We ran DFT-r2SCAN on C15 Rh₂Y and found that its V/N is 17.6 Å^3/atom. When it is measured, the volume is 17.49 Å³/atom (diffraction). When AgZn2O(BO3) (Pbca) is calculated with DFT-HSE06, the V/N is 13.5 Å^3/atom. When C₁₆H₂₀B₂N₂ (P2₁/c) is calculated with r2SCAN+D4, the V/N is 8.9 Å^3/atom. We ran r2SCAN+rVV10 on Cu2CdGeTeSe3 (Cm) and found that its V/N is 24.1 Å^3/atom.